Computed values

| crystal | symmetry | system | measured | theory | result |
|---|---|---|---|---|---|
| CoRuGeSi | P4mm | -3% equibiaxial strain in (110) | - | MACE-MPA-0 (machine-learned potential) | strain energy 31.43 meV per atom; average of the two in-plane principal stresses (tension taken as positive) -13.91 GPa |
| tausonite (STO) | - | - | band gap 3.2 eV (powder, photoelectrochemical photocurrent spectrum) | HSE03 | calculated E_g 3.10 eV |